Simulation summary

LDA run on triclinic HfO₁₆Ti₆Zr [P1] (remark: doubtful) finished: directional harmonic mean hole mass ⟨1/mh*⟩⁻¹ = 2.950 m_e
rigid-ion Morse (force field) run on Si3GeO8 [C2] finished: average volume per atom = 14.5 Å³ per atom
PET-OMat-S (machine-learned potential) run on Mn2Sb [P4/nmm] (remark: not the ground state) finished: average volume per atom = 16.8 Å³ per atom [lab value: volume = 18.17 Å³/atom (diffraction)]
r2SCAN run on tetragonal silicon disulfide [I4̄2d], As(S) defect, 25% As finished: calculated maximum bandgap in the neighbourhood of the Fermi energy = 1.060 eV
revPBE+D3(BJ) run on BiSbSeTe2 [R3m], sheet, 1 layer (remark: doubtful) finished: ionization potential (IP) = 5.01 eV
PET-OMat-S (machine-learned potential) run on rhombohedral Se₆Sn₂Ti [R3̄], neutral V(Sn) defect, 36-atom cell, from the pure elements (remark: doubtful: it includes the strain energy of another functional's geometry) finished: defect formation energy = 3.03 eV
PBEsol run on hexagonal SSeW [P6̄m2], vanadium-on-W substitution (next to 6 Se), 1 in 12 finished: calculated maximum bandgap in the neighbourhood of the Fermi energy = 0.733 eV, calculated HOMO-LUMO energy gap ΔEHL = 0.000 eV [lab value: SSeW (P3m1): optical gap = 1.84 eV (film, 1 layer, photoluminescence band centre)]
SevenNet-0 (machine-learned potential) run on rhombohedral Ba₂O₈Pt₃ [R3̄m] finished: incompressibility = 93 GPa
PBEsol run on BrC₂IY₂, two-dimensional crystal finished: vacuum work function = 4.53 eV
PBE run on tetragonal Co₂Fe₃Pt(110) surface [P4/mmm], 3.9 Å film finished: net magnetic moment μ = 2.14 μB/atom
PET-OMat-S (machine-learned potential) run on wurtzite InN [P63mc], (11-20) surface, 7.2 Å film finished: surface energy = 1.26 J/m²
LDA run on In5P4As [R3m], (11-20) surface, 6.4 Å film finished: ionization potential (IP) = 5.31 eV
optB88-vdW run on 211 MAX phase vanadium aluminum carbide, Ga(Al) defect, 1 in 8 (remark: doubtful: it includes the strain energy of another functional's geometry) finished: substitution energy = 0.07 eV
MACE-MPA-0 (machine-learned potential) run on Ga5AlN5P [R3], neutral N vacancy (site 3 of 3), 24-atom cell, from the pure elements finished: defect formation energy = 2.80 eV
SCAN run on trigonal CMoTi [P3m1] finished: N(E) within ~0.4 eV of EF = 0.520 states/eV per atom
PBEsol run on Al3As2Bi [I-4m2], (100) surface, 6.2 Å film finished: mean nearest-neighbour distance = 2.504 Å, distance between the top and bottom atomic planes of the slab = 5.086 Å, min. internuclear distance = 2.448 Å
PBEsol run on FeB-type titanium monosilicide(100) surface [Pnma], 9.8 Å film finished: N(E) within ~0.2 eV of EF = 0.577 states/eV per atom
PBE run on monoclinic yttrium tantalate(001) surface [P2₁], 5.4 Å film finished: calculated lowest direct bandgap = 2.610 eV [lab value: bulk YTaO4 (C2/c): optical gap = 5.0 eV (single crystal, absorption edge from Tauc plots of polarized transmittance)]
PBEsol run on orthorhombic Cu₂F₅Li(001) surface [Cmcm], 9.7 Å film finished: N(E) within ~0.2 eV of EF = 0.260 states/eV per atom, electron spin polarization in an energy window around EF = -91.71 %, largest on-site spin moment = 0.714 μ_B
PBEsol run on TiP-type HfP [P63/mmc], C substituting for P (site 2 of 2), 1 in 16 finished: N(E) within ~0.4 eV of EF = 0.254 states/eV per atom
r2SCAN run on triclinic CGe₅Si₄Sn₂ [P1], neutral V(Ge) defect (site 2 of 5), 24-atom cell finished: avg. 1NN radial relaxation around the defect (+ outward, − inward) = -0.457 Å, maximum displacement of a host atom from its unrelaxed position = 1.753 Å
PBEsol run on AgInS2 [Pna21] finished: average volume per atom = 23.9 Å³ per atom [lab value: volume = 24.22 Å³/atom (diffraction)]
PBE run on orthorhombic IrO₄Ti [Cmmm] finished: N(E) within ~0.4 eV of EF = 0.360 states/eV per atom
r2SCAN run on trigonal HgSeTeZn(112̄0) surface [P3m1], 6.5 Å film finished: mean nearest-neighbour distance = 2.507 Å, distance between the top and bottom atomic planes of the slab = 4.644 Å, min. internuclear distance = 2.377 Å
PBE run on ferroelectric orthorhombic zirconia(100) surface, 10.6 Å film finished: mean nearest-neighbour distance = 2.025 Å, distance between the top and bottom atomic planes of the slab = 10.27 Å, min. internuclear distance = 1.986 Å
PBE+D3(BJ) run on monoclinic Al₄BaGa₄Sr [C2/m] (remark: doubtful: it includes the strain energy of another functional's geometry) finished: energy relative to the composition-weighted average of BaSrGa₈ and BaSrAl₈ in their C2/m forms = -45.08 meV per atom
LDA run on monoclinic MoSeTe [Cm], two-dimensional crystal, 2 layers (remark: doubtful) finished: electron affinity (EA) = 3.73 eV
r2SCAN+D3(BJ)-ATM run on RuCuAl12 [Amm2], Ga substituting for Al (next to 9 Al and 2 Ru), 1 in 48 finished: N(E) within ~0.4 eV of EF = 0.388 states/eV per atom
r2SCAN+rVV10 run on arsenopyrite iron arsenic sulfide(010) surface, 5.6 Å film (remark: doubtful) finished: electron affinity (EA) = 4.75 eV
LDA run on cubic Co₂MnTi [Fm3̄m] finished: electron spin polarization in an energy window around EF = 10.76 %, largest on-site spin moment = 2.771 μ_B
PBE run on monoclinic As₃Cs₆In [P2₁/m] finished: unit-cell parameter a = 10.83 Å, lattice constant b = 6.462 Å, cell length c = 12.47 Å, crystallographic density Dx = 4.416 g/cm³, mean nearest-neighbour distance = 3.284 Å, interaxial angle β in the conventional cell = 101.6 ° [lab value: a = 10.469, b = 6.356, c = 12.208 Å (diffraction structure determination, on the paper's own axes)]
r2SCAN run on tetragonal Al₃Au₃Ni₂(110) surface [P4mm], 6.9 Å film finished: calculated bandgap = 0.00 eV